| Formula | Space group | Case | Functional | Result | lab value |
|---|---|---|---|---|---|
| La3Pd2Ge2 | Immm | - | r2SCAN meta-GGA | near-Fermi-level density of states (DOS, window half-width ≈ 0.2 eV) 0.749 states/eV per atom | - |
| cubic pyrochlore calcium pyrotantalate | - | -0.5% uniaxial strain along [110] | HSE06 hybrid DFT | atomic volume 13 Å³/atom | unstrained Ca2Ta2O7 (Fd-3m): volume = 12.67 Å³/atom (diffraction) |
| Sb₂Ga₂SSe₅ | Cm | -0.75% uniaxial strain along [001] | rev-vdW-DF2 | E(ε) − E(0) 0.284 meV/atom; σ_uniaxial (tensile > 0) -0.413 GPa | - |
| Nb₁₅Co | Cmmm | +0.8% uniaxial strain along [010] | r2SCAN meta-GGA | first-shell Nb bond distance (max.) 3.340 angstrom; average strain perpendicular to the loading direction -0.319 % | - |
| WFe2Pt | I-4m2 | - | HSEsol | computed VBM–CBM gap 0.0 eV | - |
| CoAg | R3̄m | at 2 GPa | DFT (PBEsol) | volume change -1.239 % | - |
| C₄O₂Se₄ | P2₁/c | - | PBEsol+D3(BJ) | computed minimum direct energy gap 2.523 eV | - |
| Ca₂LaBiO₆ | C2/m | - | SevenNet-0 (machine-learned potential) | bulk modulus K 105 GPa | - |
| KO | Cmce | -0.75% uniaxial strain along [100] | r2SCAN meta-GGA | effective mass of electrons 1.00 mₑ | - |
| Ru₃NiAl₄ | Cmmm | - | HSE06 hybrid DFT | computed VBM–CBM gap 0.0 eV | - |
| AlBN₂ | P3m1 | - | GW (G0W0@LDA) | computed minimum direct energy gap 6.791 eV | - |
| Ga₄Al₂N₅P | Cm | - | r2SCAN meta-GGA | effective mass of electrons 0.20 mₑ | - |